HSE06 gives WAlInO6 in P-31c, #163 ((11-20) plane strained biaxially by -2.4%) a computed smallest direct gap of 4.378 eV.
DD-r2SCANH gives ZrS3 in Cmcm, #63 (at 4.5 GPa) a computed smallest direct gap of 1.705 eV. In experiments on ZrS3 (ZrSe3 type, P21/m) at ambient pressure, the smallest direct gap is 2.57 eV (single crystal, E perpendicular to b, optical absorption).
r2SCAN gives PdFr2F6 in Fm-3m, #225 a computed smallest direct gap of 2.809 eV.
LDA gives B6NP4As in P3m1, #156 (at 10 GPa) a computed smallest direct gap of 0.380 eV.
LDA+U gives VGaMg2O6 in R3, #146 a computed smallest direct gap of 2.263 eV.
M05 gives GaYN2 in P-3m1, #164 a computed smallest direct gap of 2.340 eV and a median energy of the optical transitions of 7.116 eV.
M05-2X predicts that beta-quartz SiO2 (+1.2% [0001] uniaxial strain) has a computed smallest direct gap of 10.87 eV. In experiments on unstrained SiO2 (P42/mnm), the optical gap is 8.75 eV (single crystal, 290 K, optical absorption threshold).
r2SCAN+D3(BJ) predicts that 87R-SiC has a computed smallest direct gap of 3.522 eV. In experiments on SiC (3C, F-43m), the smallest direct gap is 6.0 eV (298 K).